formula; space group; method; result; observed
intermetallic Hf2ZrBi; P2_1/m; r2SCAN meta-GGA; density of states at the Fermi level 0.81 per eV per atom; -
UTi3S8 (uranium titanium sulfide); C2/m; r2SCAN+rVV10; magnetic moment per atom 0.17 μB per atom; -
La2Pd3CuSi4 (lanthanum palladium copper silicide); P-4m2; r2SCAN meta-GGA; "average QTAIM atomic volume of La 20.7 Å^3; average QTAIM atomic volume of Pd 20.3 Å^3; average QTAIM atomic volume of Cu 14.8 Å^3; average QTAIM atomic volume of Si 16.0 Å^3"; -
Ni6AlGe (nickel aluminum germanide); P4/mmm; r2SCAN meta-GGA; average interband dielectric loss factor ε″ over the 800–2500 nm band 60; -
NaIn2PuBr6 (sodium indium plutonium bromide); R3; r2SCAN+rVV10; "distance to the convex hull 39 meV atom⁻¹; cohesive energy of the solid 3.29 eV/atom; ρ 4.74 g/cm^3; formation enthalpy with spin-orbit coupling -1.377 eV/atom"; -
intermetallic ScMg2Pd2; C2/m; r2SCAN meta-GGA; ρ × λ (worst axis) 23.0 ×10⁻¹⁶ Ω m²; -
TiAl4La4SrO15; Cmmm; r2SCAN meta-GGA; "nearest-neighbour bond length d(Al–O) 1.89 Å; nearest-neighbour bond length d(Ti–O) 1.91 Å; nearest-neighbour bond length d(La–O) 2.61 Å; nearest-neighbour bond length d(Sr–O) 2.69 Å"; -
RbYMnSe3 (rubidium yttrium manganese selenide); Cmcm; r2SCAN+rVV10; magnetic moment per atom 0.00 μB per atom; -
SrSi7P10; P1; r2SCAN meta-GGA; compression modulus 58 GPa; -
Ca5Si2As6; Pbam; r2SCAN meta-GGA; "zz component of the Si electric-field-gradient tensor in its principal axis system -1.27 ×10²¹ V/m²; asymmetry parameter η of the Si EFG tensor 0.81"; -
Fe6Si2B; P-62m; r2SCAN meta-GGA; magnetic moment per atom 1.48 μB per atom; -
fairfieldite (Ca2Mn(PO4)2·2H2O); -; r2SCAN+U; "C45 0.3 GPa; C46 2.5 GPa; C56 3.2 GPa"; -
CoSr4SbO8; Cmmm; r2SCAN+U; "modulus of rigidity 63.1 GPa; Young's modulus (Y) 160 GPa; Poisson's ratio 0.27; ρ 5.55 g/cm^3; bulk modulus 113 GPa; elastic anisotropy (universal index) 0.18"; -
CeScCl5 (cerium scandium chloride); P2_1/m; r2SCAN+U; "effective valence band density of states (300 K) 5.7e+20 cm^-3; separation of the two highest valence bands in the VBM spin channel 0.00 eV"; -
K2Pt(CN)6; P-31m; r2SCAN meta-GGA; cell volume per atom 21.3 Å³ per atom; volume 21.02 Å³/atom (296 K, diffraction)
intermetallic Ca2Pd3AuIn2; P3m1; r2SCAN meta-GGA; "average QTAIM atomic volume of Ca 13.4 Å^3; average QTAIM atomic volume of Pd 23.2 Å^3; average QTAIM atomic volume of Au 27.2 Å^3; average QTAIM atomic volume of In 21.9 Å^3"; -
Zr5Si2Bi2; Cmce; r2SCAN meta-GGA; "distance between nearest silicon atoms 2.53 Å; nearest-neighbour bond length d(Zr–Si) 2.76 Å; nearest-neighbour bond length d(Zr–Bi) 3.00 Å"; -
Tl2Ce2USe6 (thallium cerium uranium selenide); C2/m; r2SCAN+rVV10; magnetic moment per atom 0.00 μB per atom; -
C7H10N2O2; P-1; r2SCAN+rVV10; electron effective mass m* 6.00 m₀; -
Li2CuCoP2O8; P2_1/m; r2SCAN+U; "3d orbital population per Cu atom (occupied states) 9.2; centroid of the occupied Cu 3d PDOS (E_VBM = 0) -2.30 eV; 3d orbital population per Co atom (occupied states) 7.2; centroid of the occupied Co 3d PDOS (E_VBM = 0) -2.79 eV; 3p orbital population per P atom (occupied states) 1.1; centroid of the occupied P 3p PDOS (E_VBM = 0) -6.40 eV"; -
intermetallic Y2Cu3Au; Imm2; r2SCAN meta-GGA; "Re εr at 633 nm wavelength -11; imaginary part of the dielectric constant at a wavelength of 633 nm 13"; -
intermetallic MgAu4Al3; I4/mmm; r2SCAN meta-GGA; "nearest-neighbour bond length d(Au–Al) 2.73 Å; nearest-neighbour bond length d(Mg–Au) 2.81 Å"; -
Fr3AmP2O8; P-3m1; r2SCAN meta-GGA; cell volume per atom 19.1 Å³ per atom; -
SrBi2F11 (strontium bismuth fluoride); Ibam; r2SCAN meta-GGA; "optical absorption per unit volume of a small spherical particle in water between 400 and 700 nm 2.4 μm²/μm³; optical absorption per unit volume of a small spherical particle in water between 700 and 1350 nm 8.9 μm²/μm³"; -
Mn2CoSb (manganese cobalt antimonide); Imm2; r2SCAN meta-GGA; ρ × λ (worst axis) 33.3 ×10⁻¹⁶ Ω m²; -
intermetallic Ti2Pd2Pt; Cmcm; r2SCAN meta-GGA; "average QTAIM atomic volume of Ti 9.6 Å^3; average QTAIM atomic volume of Pd 17.7 Å^3; average QTAIM atomic volume of Pt 22.2 Å^3"; -
Zr3Fe2In3; P-62m; r2SCAN meta-GGA; "optical absorption per unit volume of a small spherical particle in water between 400 and 700 nm 13 μm²/μm³; optical absorption per unit volume of a small spherical particle in water between 700 and 1350 nm 4.7 μm²/μm³"; -
CeYO2S; P3m1; r2SCAN meta-GGA; "distance to the convex hull 22 meV atom⁻¹; cohesive energy of the solid 6.78 eV/atom; ρ 5.49 g/cm^3"; -
Sr3BO5; I4/mcm; r2SCAN meta-GGA; "d ln M/d ln V 0.17; bulk modulus 99.2 GPa"; -
LaIn2Ge2; P-3m1; r2SCAN meta-GGA; "nearest-neighbour bond length d(In–Ge) 2.77 Å; nearest-neighbour bond length d(La–Ge) 3.20 Å"; -
CdAs2 (cadmium arsenide); P2_1/c; r2SCAN+rVV10; "C44 11.9 GPa; C55 23.9 GPa; C66 28.5 GPa; C15 -1.4 GPa; C25 4.4 GPa; C35 0.9 GPa"; -
intermetallic Ti4VGa5; P4/mmm; r2SCAN meta-GGA; density of states at the Fermi level 0.53 per eV per atom; -